Relaxed structures from a DFT study of H on Te's site in Te (P3121)

They can include metastable forms and reference structures, such as a clean host or a free molecule. Learned potentials proposed many of the starting structures, and made any amorphous part.

A periodic cell (HTe53, charge +1), relaxed in r2SCAN+rVV10 with forces of up to 0.41 eV/Å left:
54
Lattice="-13.4167 0 0 -6.7084 -11.6192 0 -6.7084 3.8731 11.8911" pbc="T T T"
Te -13.985 -8.822 0.03
Te -18.37 -8.728 0.021
Te -11.766 -4.963 0.03
Te -16.204 -4.912 0.017
Te -7.287 -4.907 0.014
Te -9.499 -1.053 0.042
Te -5.03 -1.067 0.016
H -12.828 -0.25 0.968
Te -16.619 -7.691 2.014
Te -12.206 -7.747 2.004
Te -7.709 -7.727 1.955
Te -9.922 -3.925 2
Te -5.479 -3.852 1.988
Te -14.426 -3.824 2.011
Te -7.698 -0.001 2
Te -3.295 0.035 2.019
Te -9.462 -6.612 3.84
Te -18.425 -6.665 3.937
Te -16.227 -2.802 3.938
Te -7.235 -2.815 3.949
Te -9.487 0.994 3.925
Te -13.947 -6.714 3.967
Te -11.661 -2.945 3.983
Te -5.083 1.035 3.966
Te -14.33 1.295 4.375
Te -22.931 -8.796 5.943
Te -16.236 -4.915 5.94
Te -18.43 -8.752 5.984
Te -14.029 -8.837 5.957
Te -11.736 -4.982 5.98
Te -20.686 -4.916 5.963
Te -18.481 -1.078 5.979
Te -9.5 -1.076 5.952
Te -14.092 -0.936 6.033
Te -12.214 -7.79 7.911
Te -16.643 -7.719 7.924
Te -18.907 -3.859 7.948
Te -14.475 -3.848 7.925
Te -7.741 0.008 7.925
Te -21.047 -7.738 8.001
Te -9.914 -3.873 7.967
Te -16.692 0.004 7.971
Te -12.218 0.04 7.992
Te -22.871 -6.746 9.921
Te -18.447 -6.704 9.882
Te -13.962 -6.675 9.93
Te -20.671 -2.828 9.902
Te -16.215 -2.79 9.874
Te -11.708 -2.818 9.895
Te -18.447 1.044 9.938
Te -9.553 1.01 9.857
Te -13.998 1.086 9.936
Te -7.282 2.844 11.85
Te -16.21 -4.928 11.862

A periodic cell (HTe53, charge +1), relaxed in r2SCAN+rVV10:
54
Lattice="-13.4167 0 0 -6.7084 -11.6192 0 -6.7084 3.8731 11.8911" pbc="T T T"
Te -13.976 -8.809 0.009
Te -11.754 -4.943 0.015
Te -16.221 -4.997 0.108
Te -9.572 -0.993 0.052
Te -16.63 -7.653 1.988
Te -12.171 -7.732 1.981
Te -7.726 -7.736 1.965
Te -14.437 -3.857 2.01
Te -9.935 -3.876 1.977
Te -5.528 -3.828 1.972
Te -7.725 0.037 1.992
Te -3.306 0.008 1.955
H -12.742 0.234 3.053
Te -13.945 -6.703 3.933
Te -9.476 -6.697 3.927
Te -18.444 -6.637 3.931
Te -11.671 -2.889 3.945
Te -7.272 -2.793 3.934
Te -9.447 1.068 3.942
Te -5.008 1.074 3.928
Te -16.217 -2.816 3.957
Te -13.928 1.013 3.993
Te -18.496 -8.785 5.912
Te -13.983 -8.815 5.922
Te -20.716 -4.921 5.945
Te -14.035 -1.073 5.897
Te -9.497 -1.004 5.945
Te -22.966 -8.786 5.968
Te -16.252 -4.94 5.956
Te -11.756 -4.933 5.952
Te -18.484 -1.038 5.96
Te -12.171 -7.754 7.872
Te -16.718 -7.7 7.888
Te -18.923 -3.846 7.921
Te -14.48 -3.829 7.923
Te -9.934 -3.834 7.924
Te -16.646 0.027 7.942
Te -7.65 0.023 7.868
Te -12.28 0.067 7.944
Te -21.176 -7.733 7.956
Te -14.047 -6.811 9.803
Te -9.549 1.042 9.842
Te -22.921 -6.689 9.919
Te -18.467 -6.661 9.863
Te -20.671 -2.831 9.884
Te -16.218 -2.802 9.883
Te -11.705 -2.751 9.866
Te -18.416 1.025 9.872
Te -14.029 1.099 9.903
Te -7.677 2.563 11.435
Te -16.24 -4.917 11.885
Te -25.101 -4.783 11.871
Te -14.01 -1.033 11.879
Te -11.813 2.844 11.869
